How well do first-principles methods describe CdC2O4·3H2O (P-1)?

Volume: measured: 9.67 Å³/atom (100 K, diffraction) | calculated: r2SCAN+rVV10 9.34 Å³/atom